Relaxed structures from a DFT study of Mo on Hf's site in HfS2 (P-3m1)

They can include metastable forms and reference structures, such as a clean host or a free molecule. Learned potentials proposed many of the starting structures, and made any amorphous part.

A periodic cell (Hf35MoS72, charge -1, atomic moments summing to 0.9 μB), relaxed in r2SCAN+rVV10:
108
Lattice="10.8913 -6.2881 -5.8801 0 12.5762 -5.8801 10.8913 6.2881 5.8801" pbc="T T T"
S 10.89 -2.11 -7.324
S 9.08 1.043 -7.313
S 12.7 1.043 -7.313
S 7.262 4.194 -7.313
S 10.89 4.192 -7.31
S 14.519 4.194 -7.313
S 5.441 7.346 -7.312
S 9.074 7.339 -7.31
S 12.707 7.339 -7.31
S 16.341 7.346 -7.312
S 3.614 10.489 -7.323
S 7.251 10.481 -7.313
S 10.89 10.48 -7.313
S 14.531 10.481 -7.312
S 18.166 10.489 -7.322
Hf 7.276 -0.025 -5.881
Hf 10.891 -0.025 -5.873
Hf 5.445 3.146 -5.882
Hf 9.075 3.137 -5.88
Hf 12.706 3.137 -5.88
Hf 7.252 6.294 -5.88
Hf 10.891 6.29 -5.88
Hf 14.529 6.294 -5.88
Hf 5.421 9.448 -5.872
Hf 9.068 9.44 -5.879
Hf 12.714 9.44 -5.879
Hf 16.361 9.448 -5.871
Hf 1.773 9.505 -5.881
S 9.08 -1.063 -4.453
S 12.702 -1.064 -4.453
S 7.261 2.093 -4.453
S 14.52 2.093 -4.453
S 5.44 5.245 -4.454
S 9.073 5.241 -4.451
S 12.708 5.241 -4.451
S 16.341 5.245 -4.453
S 3.616 8.397 -4.453
S 10.89 8.388 -4.451
S 18.165 8.397 -4.452
S 5.428 11.535 -4.452
S 9.07 11.533 -4.453
S 12.711 11.533 -4.453
S 16.352 11.536 -4.452
S 10.89 -4.234 -4.434
S 10.89 2.089 -4.449
S 7.253 8.39 -4.45
S 14.528 8.39 -4.449
S 1.777 11.551 -4.432
S 20.005 11.552 -4.431
S 1.777 1.027 -1.453
S 20.004 1.028 -1.452
S 10.891 16.813 -1.451
S 5.429 1.044 -1.432
S 9.07 1.047 -1.43
S 12.711 1.047 -1.43
S 16.353 1.044 -1.431
S 3.616 4.182 -1.431
S 7.253 4.189 -1.434
S 10.89 4.191 -1.433
S 14.528 4.189 -1.434
S 18.165 4.182 -1.431
S 5.44 7.334 -1.43
S 9.073 7.338 -1.433
S 12.707 7.338 -1.433
S 16.341 7.334 -1.43
S 7.261 10.487 -1.43
S 10.891 10.489 -1.434
S 14.521 10.487 -1.43
S 9.079 13.643 -1.431
S 12.701 13.643 -1.43
Hf 3.544 0.001 -0.002
Hf 7.227 0.001 -0.002
Hf 10.89 0.001 -0.002
Hf 14.554 0.002 -0.001
Hf 18.237 0.001 -0.001
Hf 1.772 3.073 -0.003
Hf 5.421 3.131 -0.012
Hf 9.067 3.139 -0.004
Hf 12.713 3.14 -0.004
Hf 16.36 3.131 -0.011
Hf 20.008 3.074 -0.003
Hf 3.613 6.263 -0.002
Hf 7.252 6.285 -0.004
Hf 10.89 6.289 -0.003
Hf 14.529 6.285 -0.003
Hf 5.445 9.434 -0.002
Hf 9.075 9.442 -0.004
Hf 12.706 9.442 -0.004
Hf 7.277 12.604 -0.002
Hf 10.89 12.604 -0.01
Hf 14.505 12.604 -0.002
Hf 9.117 15.794 -0.001
S 3.615 2.09 1.438
S 7.251 2.098 1.429
S 10.891 2.099 1.43
S 14.53 2.098 1.429
S 18.167 2.09 1.439
S 5.441 5.233 1.428
S 9.074 5.24 1.426
S 12.707 5.24 1.427
S 16.34 5.234 1.429
S 7.262 8.385 1.429
S 10.89 8.387 1.427
S 14.519 8.385 1.429
S 9.081 11.536 1.43
S 12.7 11.536 1.429
S 10.891 14.689 1.44
Mo 10.891 6.29 5.878

A periodic cell (Hf35MoS72, charge +1, atomic moments summing to 0.9 μB), relaxed in r2SCAN+rVV10:
108
Lattice="10.8913 -6.2881 -5.8801 0 12.5762 -5.8801 10.8913 6.2881 5.8801" pbc="T T T"
Mo 10.906 6.452 -11.553
S 10.899 -2.113 -7.318
S 9.078 1.053 -7.321
S 12.711 1.054 -7.321
S 7.267 4.207 -7.324
S 10.896 4.205 -7.322
S 14.524 4.207 -7.326
S 9.083 7.349 -7.325
S 12.709 7.349 -7.327
S 5.442 7.359 -7.317
S 16.349 7.359 -7.318
S 3.616 10.517 -7.313
S 7.255 10.491 -7.318
S 10.896 10.491 -7.326
S 14.537 10.492 -7.319
S 18.177 10.516 -7.312
Hf 7.254 0.036 -5.879
Hf 10.893 0.011 -5.895
Hf 14.536 0.04 -5.881
Hf 9.084 3.161 -5.893
Hf 12.708 3.161 -5.893
Hf 3.628 6.315 -5.881
Hf 7.26 6.305 -5.89
Hf 10.896 6.303 -5.88
Hf 14.531 6.305 -5.891
Hf 5.434 9.448 -5.878
Hf 9.077 9.448 -5.887
Hf 12.716 9.449 -5.888
Hf 16.357 9.448 -5.878
S 9.084 -1.079 -4.472
S 12.705 -1.082 -4.472
S 7.265 2.106 -4.457
S 10.896 2.097 -4.46
S 14.526 2.106 -4.457
S 5.448 5.252 -4.459
S 9.077 5.251 -4.459
S 12.715 5.252 -4.458
S 16.342 5.252 -4.46
S 3.615 8.412 -4.457
S 7.261 8.399 -4.458
S 10.896 8.399 -4.457
S 14.53 8.398 -4.459
S 18.178 8.411 -4.459
S 9.08 11.541 -4.456
S 12.714 11.541 -4.457
S 16.361 11.55 -4.451
S 10.892 -4.25 -4.405
S 1.753 11.574 -4.443
S 5.43 11.55 -4.448
S 20.036 11.574 -4.447
S 3.645 4.189 -1.463
S 18.143 4.191 -1.466
S 1.708 1 -1.383
S 20.083 1.005 -1.385
S 5.431 1.06 -1.429
S 9.075 1.06 -1.437
S 12.716 1.061 -1.438
S 16.359 1.06 -1.433
S 7.259 4.201 -1.437
S 10.896 4.203 -1.443
S 14.531 4.201 -1.439
S 5.443 7.34 -1.445
S 16.346 7.341 -1.445
S 9.078 7.35 -1.444
S 12.713 7.351 -1.444
S 7.267 10.502 -1.445
S 10.895 10.504 -1.445
S 14.524 10.504 -1.444
S 9.087 13.655 -1.442
S 12.704 13.655 -1.443
S 10.898 16.904 -1.377
Hf 1.887 3.182 -0.077
Hf 19.905 3.182 -0.085
Hf 3.618 0.018 0.003
Hf 7.262 0.001 -0.009
Hf 10.897 0.012 -0.011
Hf 14.532 0.003 -0.011
Hf 18.177 0.02 -0.002
Hf 5.479 3.147 0.013
Hf 16.311 3.146 0.01
Hf 9.087 3.157 -0.007
Hf 12.705 3.157 -0.007
Hf 7.271 6.303 -0.006
Hf 10.896 6.306 -0.012
Hf 14.52 6.302 -0.007
Hf 5.46 9.457 -0.019
Hf 9.082 9.45 -0.015
Hf 12.708 9.451 -0.014
Hf 16.331 9.454 -0.018
Hf 7.272 12.606 -0.004
Hf 10.893 12.592 -0.003
Hf 12.677 15.75 -0.035
Hf 9.119 15.756 -0.031
S 3.609 2.12 1.425
S 7.267 2.1 1.434
S 10.896 2.108 1.428
S 14.525 2.101 1.433
S 18.184 2.123 1.421
S 5.445 5.253 1.424
S 9.081 5.255 1.424
S 12.71 5.254 1.424
S 16.345 5.25 1.424
S 7.266 8.401 1.421
S 10.895 8.4 1.418
S 14.524 8.399 1.421
S 9.082 11.546 1.425
S 12.708 11.545 1.425
S 10.898 14.696 1.426

A periodic cell (Hf35MoS72, charge +2), relaxed in r2SCAN+rVV10 with forces of up to 0.19 eV/Å left:
108
Lattice="10.8913 -6.2881 -5.8801 0 12.5762 -5.8801 10.8913 6.2881 5.8801" pbc="T T T"
S 10.887 -2.1 -7.31
S 9.076 1.058 -7.323
S 12.722 1.057 -7.325
S 7.265 4.202 -7.319
S 10.9 4.204 -7.318
S 14.536 4.203 -7.311
S 5.451 7.349 -7.331
S 9.087 7.349 -7.322
S 16.353 7.345 -7.321
S 12.718 7.352 -7.317
S 3.613 10.504 -7.299
S 7.267 10.498 -7.33
S 10.901 10.501 -7.318
S 14.53 10.505 -7.321
S 18.167 10.508 -7.313
Hf 10.908 0.05 -5.921
Hf 5.454 3.167 -5.865
Hf 9.085 3.166 -5.887
Hf 12.715 3.165 -5.883
Hf 16.341 3.151 -5.862
Hf 7.275 6.298 -5.889
Hf 10.897 6.302 -5.887
Hf 14.521 6.296 -5.882
Hf 5.486 9.431 -5.919
Hf 9.092 9.444 -5.888
Hf 12.708 9.441 -5.886
Hf 16.314 9.421 -5.92
Hf 10.884 12.586 -5.865
Hf 12.686 -3.094 -5.833
Hf 9.092 -3.045 -5.805
Hf 1.893 9.45 -5.78
Hf 19.919 9.428 -5.843
Hf 3.65 12.532 -5.787
Hf 18.081 12.545 -5.826
S 10.877 -4.356 -4.566
S 20.135 11.648 -4.565
S 10.898 2.097 -4.455
S 5.45 5.261 -4.451
S 9.083 5.253 -4.451
S 7.262 8.401 -4.459
S 10.899 8.399 -4.451
S 14.539 8.405 -4.453
S 9.075 11.54 -4.451
S 1.711 11.597 -4.523
S 9.099 -1.026 -4.427
S 12.695 -1.041 -4.442
S 7.274 2.1 -4.446
S 14.522 2.096 -4.445
S 12.715 5.252 -4.448
S 16.351 5.265 -4.443
S 3.662 8.396 -4.428
S 18.16 8.422 -4.438
S 5.461 11.521 -4.432
S 12.728 11.542 -4.445
S 16.356 11.526 -4.427
S 20.031 1.036 -1.521
S 10.91 16.884 -1.463
S 1.736 0.996 -1.432
S 5.41 1.036 -1.422
S 9.088 1.064 -1.434
S 12.718 1.067 -1.43
S 16.381 1.051 -1.43
S 3.597 4.178 -1.433
S 7.259 4.202 -1.434
S 10.899 4.202 -1.429
S 14.536 4.202 -1.423
S 18.188 4.184 -1.425
S 16.341 7.348 -1.432
S 5.45 7.351 -1.432
S 9.079 7.353 -1.432
S 12.717 7.352 -1.429
S 7.268 10.497 -1.429
S 10.897 10.502 -1.431
S 14.53 10.488 -1.436
S 9.087 13.684 -1.431
S 12.715 13.685 -1.419
Hf 7.267 0.026 -0.02
Hf 14.494 0.027 -0.008
Hf 5.438 3.141 -0.018
Hf 9.076 3.158 0
Hf 12.714 3.162 0.011
Hf 16.349 3.162 0.004
Hf 3.652 6.298 -0.004
Hf 7.263 6.294 -0.002
Hf 10.894 6.302 -0.017
Hf 14.524 6.301 0.009
Hf 18.137 6.322 -0.013
Hf 9.087 9.449 0.003
Hf 12.71 9.449 0.002
Hf 7.271 12.564 0
Hf 10.912 12.603 -0.012
Hf 14.527 12.578 -0.024
S 3.6 2.1 1.428
S 7.252 2.103 1.424
S 10.894 2.113 1.441
S 14.54 2.106 1.434
S 18.191 2.085 1.422
S 5.442 5.239 1.426
S 16.353 5.248 1.434
S 9.082 5.254 1.439
S 12.71 5.256 1.445
S 7.272 8.393 1.439
S 10.898 8.396 1.441
S 14.524 8.399 1.441
S 9.091 11.556 1.428
S 12.714 11.557 1.426
S 10.883 14.726 1.423
Mo 10.784 6.318 5.502

A periodic cell (Hf17MoS36, charge +2), relaxed in HSE06:
54
Lattice="10.8913 0 0 5.4457 9.4321 0 0 0 11.7602" pbc="T T T"
Hf 10.902 6.282 0.033
Hf 5.463 3.143 0.097
Mo 10.811 0.04 0.398
S 3.613 2.083 1.449
S 7.297 2.08 1.449
S 9.057 5.225 1.419
S 12.743 5.218 1.409
S 5.454 5.269 1.435
S 10.909 8.399 1.433
S 10.905 1.999 1.51
S 14.619 8.389 1.509
S 7.175 8.45 1.451
S 1.807 1.046 4.412
S 9.082 1.044 4.412
S 5.447 1.055 4.422
S 3.634 4.194 4.425
S 7.255 4.192 4.419
S 10.891 4.178 4.398
S 5.441 7.346 4.411
S 9.06 7.346 4.393
S 12.721 7.346 4.397
Hf 10.889 6.292 5.813
Hf -0.001 0 5.879
Hf 3.631 0.002 5.853
Hf 7.257 0.001 5.859
Hf 1.815 3.146 5.859
Hf 5.446 3.147 5.865
Hf 9.072 3.147 5.854
Hf 7.261 6.289 5.852
Hf 14.52 6.289 5.859
S 3.624 2.09 7.299
S 7.267 2.092 7.301
S 10.888 2.101 7.296
S 9.088 5.25 7.275
S 5.446 5.252 7.3
S 12.69 5.251 7.279
S 7.266 8.382 7.294
S 10.889 8.372 7.278
S 14.517 8.386 7.3
S 5.467 1.077 10.318
S 3.678 4.156 10.294
S 7.25 4.168 10.316
S 10.9 4.159 10.346
S 9.076 7.349 10.345
S 12.735 7.356 10.348
S 1.677 0.959 10.447
S 5.44 7.515 10.441
S 9.273 0.935 10.466
Hf 3.64 0.033 11.716
Hf 7.214 0.025 11.739
Hf 1.881 3.144 11.692
Hf 9.048 3.169 11.716
Hf 3.657 6.236 11.69
Hf 7.24 6.29 11.696

A periodic cell (Hf17MoS36, charge +1, net moment 1 μB), relaxed in HSE06 with forces of up to 0.11 eV/Å left:
54
Lattice="10.8913 0 0 5.4457 9.4321 0 0 0 11.7602" pbc="T T T"
Hf 5.447 3.119 0.043
Hf 10.892 6.282 0.018
Hf 9.085 9.426 0.016
Mo 10.923 0.192 0.229
S 3.605 2.099 1.436
S 7.301 2.091 1.432
S 5.45 5.238 1.427
S 9.066 5.204 1.407
S 12.723 5.197 1.412
S 7.198 8.418 1.442
S 10.905 8.375 1.445
S 14.596 8.403 1.42
S 10.893 2.013 1.507
S 1.81 1.044 4.426
S 9.081 1.044 4.429
S 5.444 1.051 4.432
S 3.632 4.187 4.439
S 7.257 4.189 4.439
S 10.891 4.181 4.425
S 5.446 7.336 4.44
S 9.066 7.336 4.424
S 12.714 7.336 4.427
Hf 7.257 0 5.867
Hf 1.816 3.141 5.873
Hf 5.445 3.141 5.878
Hf 9.073 3.142 5.873
Hf 3.632 6.285 5.874
Hf 7.259 6.286 5.875
Hf 10.889 6.286 5.851
Hf 5.446 9.429 5.881
Hf 9.076 9.431 5.865
S 3.625 2.087 7.312
S 7.263 2.09 7.313
S 10.891 2.095 7.31
S 5.446 5.238 7.316
S 9.082 5.239 7.303
S 12.698 5.239 7.301
S 7.265 8.385 7.31
S 10.89 8.377 7.296
S 14.517 8.385 7.308
S 5.448 1.041 10.339
S 3.664 4.168 10.291
S 7.237 4.182 10.296
S 10.9 4.166 10.328
S 9.077 7.343 10.342
S 12.718 7.337 10.332
S 1.693 0.954 10.401
S 9.212 0.981 10.399
S 5.453 7.439 10.376
Hf 1.891 3.197 11.678
Hf 9.006 3.18 11.675
Hf 3.681 6.334 11.732
Hf 7.218 6.326 11.733
Hf 12.724 9.426 11.757

A periodic cell (Hf17MoS36, net moment 2 μB), relaxed in HSE06:
54
Lattice="10.8913 0 0 5.4457 9.4321 0 0 0 11.7602" pbc="T T T"
Mo 0.006 0.003 0.007
Hf 10.906 6.296 0.016
Hf 14.532 6.316 0.038
Hf 12.739 9.423 0.037
S 10.901 2.019 1.407
S 3.622 2.089 1.422
S 7.274 2.104 1.436
S 5.46 5.241 1.437
S 9.074 5.236 1.431
S 12.704 5.222 1.432
S 7.2 8.427 1.407
S 10.877 8.389 1.431
S 14.564 8.406 1.449
S 1.814 1.046 4.437
S 5.449 1.049 4.447
S 9.077 1.046 4.445
S 3.634 4.194 4.448
S 7.26 4.192 4.448
S 10.892 4.19 4.439
S 5.446 7.337 4.444
S 9.075 7.338 4.437
S 12.711 7.339 4.441
Hf 0.001 0 5.88
Hf 3.63 0 5.877
Hf 1.816 3.141 5.878
Hf 5.447 3.143 5.888
Hf 9.079 3.141 5.88
Hf 3.632 6.291 5.881
Hf 7.261 6.292 5.88
Hf 10.892 6.29 5.871
Hf 12.709 9.431 5.882
S 3.628 2.092 7.318
S 7.264 2.094 7.321
S 10.894 2.095 7.315
S 5.447 5.243 7.32
S 9.079 5.241 7.311
S 12.705 5.239 7.311
S 7.263 8.386 7.316
S 10.89 8.383 7.313
S 14.525 8.386 7.322
S 1.781 1.026 10.315
S 5.468 1.045 10.331
S 3.643 4.21 10.33
S 7.272 4.197 10.326
S 10.886 4.193 10.323
S 9.074 7.328 10.324
S 12.725 7.344 10.338
S 9.146 1.003 10.354
S 5.443 7.415 10.354
Hf 3.608 0.008 11.723
Hf 1.815 3.119 11.721
Hf 5.442 3.137 11.748
Hf 9.089 3.131 11.757
Hf 7.255 6.303 11.758

A periodic cell (Hf17MoS36, charge -1, net moment 1 μB), relaxed in HSE06:
54
Lattice="10.8913 0 0 5.4457 9.4321 0 0 0 11.7602" pbc="T T T"
Hf 7.329 0.005 -0.001
Hf 3.663 6.344 0.004
Hf 10.902 6.305 0.033
S 3.627 2.099 1.422
S 7.264 2.101 1.424
S 10.889 2.062 1.421
S 5.447 5.243 1.427
S 9.074 5.24 1.416
S 12.714 5.235 1.415
S 7.225 8.404 1.427
S 10.889 8.402 1.414
S 14.558 8.408 1.435
S 5.448 1.049 4.448
S 9.078 1.046 4.448
S 1.817 1.05 4.445
S 3.631 4.196 4.446
S 10.896 4.194 4.443
S 5.444 7.338 4.444
S 9.079 7.339 4.445
S 12.711 7.337 4.439
S 7.261 4.194 4.452
Hf 0.004 -0.001 5.877
Hf 3.63 0.003 5.877
Hf 1.817 3.144 5.876
Hf 5.442 3.145 5.881
Hf 9.082 3.143 5.876
Hf 7.259 6.296 5.876
Hf 10.898 6.291 5.871
Hf 14.523 6.292 5.876
Hf 12.709 9.428 5.876
S 3.629 2.095 7.311
S 7.263 2.094 7.305
S 10.896 2.094 7.306
S 5.446 5.243 7.308
S 9.079 5.245 7.301
S 12.709 5.24 7.306
S 7.264 8.387 7.31
S 10.89 8.384 7.306
S 14.525 8.385 7.307
S 1.78 1.032 10.316
S 5.45 1.039 10.338
S 9.113 1.036 10.325
S 3.624 4.207 10.337
S 7.266 4.201 10.333
S 10.891 4.201 10.323
S 9.076 7.338 10.324
S 12.711 7.341 10.326
S 5.45 7.378 10.33
Hf 5.438 3.137 11.719
Hf 12.674 3.099 11.747
Mo 0.002 0.004 11.756
Hf 3.562 0 11.751
Hf 9.101 3.11 11.751
Hf 7.24 6.329 11.758

A periodic cell (Hf17MoS36, charge -2), relaxed in HSE06 with forces of up to 0.13 eV/Å left:
54
Lattice="10.8913 0 0 5.4457 9.4321 0 0 0 11.7602" pbc="T T T"
Mo 0.042 0.038 0.015
Hf 9.094 3.139 0.004
Hf 7.252 6.331 0.002
Hf 7.396 0.035 0.051
Hf 10.955 6.343 0.064
Hf 3.715 6.423 0.054
S 3.59 2.09 1.436
S 12.729 5.235 1.412
S 9.091 5.266 1.427
S 10.884 8.432 1.417
S 7.26 2.141 1.451
S 10.845 2.062 1.454
S 5.467 5.247 1.45
S 7.195 8.384 1.455
S 14.568 8.432 1.517
S 1.815 1.044 4.448
S 10.888 4.192 4.449
S 9.073 7.338 4.44
S 5.446 1.05 4.453
S 9.076 1.047 4.455
S 3.636 4.194 4.458
S 7.258 4.195 4.454
S 5.449 7.335 4.454
S 12.709 7.34 4.453
Hf 7.26 0.003 5.886
Hf 1.813 3.14 5.882
Hf 5.448 3.142 5.896
Hf 9.071 3.143 5.886
Hf 3.635 6.293 5.888
Hf 7.264 6.295 5.886
Hf 10.885 6.295 5.875
Hf 5.447 9.43 5.887
Hf 9.074 9.428 5.884
S 3.628 2.09 7.317
S 7.261 2.095 7.328
S 10.888 2.097 7.315
S 5.45 5.242 7.323
S 9.077 5.242 7.319
S 12.7 5.241 7.31
S 7.263 8.385 7.322
S 10.888 8.384 7.319
S 14.52 8.388 7.323
S 1.808 1.058 10.235
S 9.157 1.067 10.335
S 7.255 4.207 10.339
S 10.885 4.222 10.329
S 9.084 7.34 10.327
S 5.489 7.426 10.332
S 12.76 7.385 10.348
S 5.462 1.041 10.366
S 3.617 4.239 10.369
Hf 3.485 0.01 11.733
Hf 12.629 3.035 11.729
Hf 5.392 3.131 11.711

A periodic cell (Hf17MoS36, charge -2, net moment 2 μB), relaxed in HSE06:
54
Lattice="10.8913 0 0 5.4457 9.4321 0 0 0 11.7602" pbc="T T T"
Hf 3.575 0.011 0.006
Hf 7.329 0.027 0.009
Mo 10.9 0.02 0.007
Hf 9.098 3.128 0.006
Hf 12.676 3.114 0.004
Hf 7.247 6.337 0.007
Hf 10.91 6.316 0.045
Hf 3.674 6.356 0.011
S 3.632 2.112 1.435
S 7.263 2.118 1.438
S 10.889 2.091 1.438
S 5.453 5.254 1.438
S 9.079 5.255 1.431
S 12.72 5.251 1.429
S 7.241 8.408 1.439
S 10.896 8.415 1.43
S 14.555 8.418 1.444
S 1.816 1.059 4.449
S 5.446 1.061 4.449
S 9.076 1.06 4.449
S 7.26 4.205 4.448
S 10.891 4.205 4.448
S 5.447 7.348 4.448
S 9.075 7.349 4.445
S 12.706 7.349 4.447
S 3.632 4.205 4.45
Hf 0 0.002 5.888
Hf 3.63 0.002 5.887
Hf 7.261 0.004 5.888
Hf 1.815 3.145 5.887
Hf 5.447 3.147 5.89
Hf 9.075 3.147 5.888
Hf 7.262 6.293 5.887
Hf 10.89 6.294 5.884
Hf 14.523 6.294 5.887
S 3.632 2.089 7.327
S 7.262 2.09 7.329
S 10.891 2.09 7.325
S 5.447 5.236 7.327
S 9.077 5.235 7.326
S 12.706 5.236 7.323
S 7.262 8.378 7.326
S 10.892 8.379 7.327
S 14.521 8.38 7.326
S 1.798 1.053 10.329
S 5.453 1.054 10.345
S 9.109 1.059 10.334
S 3.628 4.22 10.345
S 7.267 4.212 10.342
S 10.894 4.214 10.34
S 5.458 7.381 10.336
S 9.082 7.351 10.339
S 12.716 7.356 10.341
Hf 5.435 3.153 11.73

A periodic cell (Hf17MoS36, charge -2, net moment 4 μB), relaxed in HSE06:
54
Lattice="10.8913 0 0 5.4457 9.4321 0 0 0 11.7602" pbc="T T T"
Mo 0.005 0.001 0
Hf 7.322 0.005 0
Hf 12.677 3.1 -0.001
Hf 3.666 6.333 0.001
Hf 7.244 6.323 0
Hf 10.905 6.296 0.041
Hf 9.024 9.427 0
S 3.635 2.097 1.425
S 7.263 2.098 1.427
S 10.892 2.076 1.428
S 5.45 5.235 1.427
S 9.079 5.238 1.422
S 12.717 5.235 1.421
S 7.244 8.392 1.429
S 10.895 8.395 1.421
S 14.548 8.397 1.43
S 1.817 1.054 4.444
S 5.448 1.057 4.441
S 9.076 1.054 4.443
S 3.635 4.202 4.445
S 7.26 4.201 4.444
S 10.892 4.201 4.446
S 5.447 7.346 4.441
S 9.075 7.349 4.44
S 12.71 7.349 4.439
Hf 3.633 0.002 5.88
Hf 7.262 0.001 5.88
Hf 1.819 3.139 5.881
Hf 5.447 3.14 5.884
Hf 9.075 3.14 5.881
Hf 3.634 6.292 5.879
Hf 7.26 6.29 5.879
Hf 10.894 6.294 5.876
Hf 5.446 9.43 5.88
S 3.634 2.085 7.323
S 7.261 2.083 7.323
S 10.893 2.085 7.315
S 5.446 5.229 7.319
S 9.079 5.231 7.313
S 12.709 5.231 7.314
S 7.265 8.377 7.315
S 10.893 8.378 7.319
S 14.521 8.377 7.317
S 1.797 1.036 10.33
S 5.451 1.038 10.339
S 9.101 1.041 10.331
S 3.629 4.199 10.34
S 7.268 4.195 10.336
S 10.894 4.198 10.333
S 9.083 7.333 10.334
S 12.71 7.336 10.334
S 5.453 7.358 10.332
Hf 5.442 3.138 11.719
Hf 9.1 3.11 11.759

A periodic cell (Hf17MoS36, charge +2), relaxed in DD-RSH-CAM:
54
Lattice="10.8913 0 0 5.4457 9.4321 0 0 0 11.7602" pbc="T T T"
Hf 10.902 6.283 0.033
Hf 5.463 3.143 0.099
Mo 10.81 0.04 0.402
S 9.057 5.225 1.42
S 12.744 5.218 1.411
S 5.454 5.271 1.437
S 10.91 8.399 1.436
S 10.906 1.994 1.512
S 3.612 2.082 1.452
S 7.298 2.08 1.453
S 14.623 8.391 1.512
S 7.171 8.453 1.452
S 1.806 1.046 4.409
S 9.083 1.044 4.408
S 5.447 1.055 4.419
S 3.634 4.193 4.423
S 7.255 4.191 4.415
S 10.891 4.179 4.395
S 5.441 7.346 4.408
S 9.06 7.345 4.39
S 12.721 7.345 4.394
Hf 10.889 6.292 5.811
Hf -0.001 -0.001 5.879
Hf 3.63 0.002 5.852
Hf 7.258 0.001 5.858
Hf 5.447 3.147 5.865
Hf 9.073 3.147 5.853
Hf 12.706 3.147 5.858
Hf 7.261 6.288 5.851
Hf 14.52 6.289 5.859
S 3.623 2.091 7.3
S 7.268 2.092 7.302
S 10.888 2.101 7.298
S 5.446 5.252 7.302
S 9.088 5.25 7.277
S 12.69 5.251 7.281
S 7.266 8.381 7.296
S 10.89 8.372 7.278
S 14.517 8.386 7.303
S 5.467 1.078 10.316
S 3.679 4.156 10.292
S 7.249 4.167 10.315
S 10.899 4.159 10.344
S 9.076 7.35 10.342
S 12.735 7.358 10.346
S 1.672 0.956 10.447
S 5.44 7.52 10.441
S 9.279 0.931 10.467
Hf 3.639 0.034 11.716
Hf 7.215 0.025 11.739
Hf 1.881 3.144 11.691
Hf 9.048 3.168 11.716
Hf 3.658 6.237 11.689
Hf 7.24 6.291 11.695

A periodic cell (Hf17MoS36, charge +1, net moment 1 μB), relaxed in DD-RSH-CAM with forces of up to 0.12 eV/Å left:
54
Lattice="10.8913 0 0 5.4457 9.4321 0 0 0 11.7602" pbc="T T T"
Hf 5.447 3.121 0.043
Hf 10.892 6.282 0.018
Hf 9.086 9.426 0.017
Mo 10.923 0.192 0.229
S 3.604 2.1 1.438
S 7.302 2.092 1.434
S 5.451 5.239 1.43
S 9.066 5.202 1.409
S 12.723 5.195 1.414
S 7.196 8.42 1.444
S 10.905 8.376 1.448
S 14.598 8.405 1.422
S 10.893 2.01 1.509
S 1.809 1.044 4.423
S 9.081 1.045 4.426
S 5.444 1.051 4.429
S 3.632 4.187 4.436
S 7.257 4.189 4.436
S 10.89 4.18 4.422
S 5.446 7.335 4.438
S 9.066 7.336 4.421
S 12.714 7.336 4.424
Hf 7.257 0 5.867
Hf 1.815 3.141 5.873
Hf 5.445 3.141 5.878
Hf 9.073 3.142 5.873
Hf 3.632 6.285 5.874
Hf 7.259 6.286 5.875
Hf 10.888 6.286 5.851
Hf 5.446 9.429 5.881
Hf 9.076 9.43 5.865
S 3.625 2.087 7.314
S 7.264 2.09 7.316
S 10.891 2.095 7.312
S 5.446 5.238 7.319
S 9.083 5.239 7.306
S 12.697 5.239 7.303
S 7.265 8.385 7.312
S 10.89 8.377 7.298
S 14.517 8.385 7.31
S 5.448 1.041 10.337
S 3.665 4.168 10.288
S 7.237 4.183 10.294
S 10.9 4.167 10.324
S 9.077 7.343 10.34
S 12.717 7.337 10.33
S 1.69 0.951 10.401
S 9.215 0.978 10.398
S 5.453 7.441 10.375
Hf 1.891 3.196 11.676
Hf 9.008 3.179 11.674
Hf 3.68 6.334 11.733
Hf 7.219 6.328 11.734
Hf 12.724 9.427 11.757

A periodic cell (Hf17MoS36, net moment 2 μB), relaxed in DD-RSH-CAM:
54
Lattice="10.8913 0 0 5.4457 9.4321 0 0 0 11.7602" pbc="T T T"
Mo 0.007 0.003 0.007
Hf 10.905 6.294 0.016
Hf 14.533 6.32 0.039
Hf 12.743 9.423 0.037
S 10.905 2.008 1.402
S 3.623 2.09 1.422
S 7.274 2.103 1.434
S 5.459 5.242 1.436
S 9.07 5.234 1.426
S 12.706 5.219 1.427
S 7.194 8.434 1.401
S 10.876 8.392 1.426
S 14.57 8.411 1.446
S 1.816 1.05 4.442
S 5.449 1.055 4.446
S 9.074 1.05 4.448
S 3.636 4.19 4.445
S 7.258 4.189 4.444
S 10.891 4.188 4.439
S 5.446 7.333 4.45
S 9.074 7.336 4.442
S 12.711 7.338 4.447
Hf 0 0.001 5.879
Hf 3.634 0.002 5.876
Hf 7.26 0.002 5.882
Hf 1.818 3.149 5.877
Hf 5.447 3.146 5.886
Hf 9.075 3.147 5.879
Hf 3.632 6.282 5.882
Hf 7.262 6.282 5.88
Hf 10.892 6.285 5.873
S 3.629 2.096 7.314
S 7.263 2.098 7.319
S 10.894 2.1 7.31
S 5.447 5.242 7.321
S 9.081 5.242 7.314
S 12.704 5.24 7.314
S 7.265 8.382 7.308
S 10.89 8.379 7.311
S 14.522 8.382 7.315
S 1.774 1.022 10.319
S 5.47 1.042 10.335
S 3.641 4.213 10.335
S 7.275 4.197 10.332
S 10.888 4.191 10.324
S 9.073 7.331 10.327
S 12.723 7.343 10.34
S 9.154 0.995 10.36
S 5.44 7.425 10.36
Hf 3.606 0.011 11.723
Hf 1.815 3.116 11.72
Hf 5.441 3.138 11.749
Hf 9.093 3.125 11.756
Hf 7.25 6.308 11.758
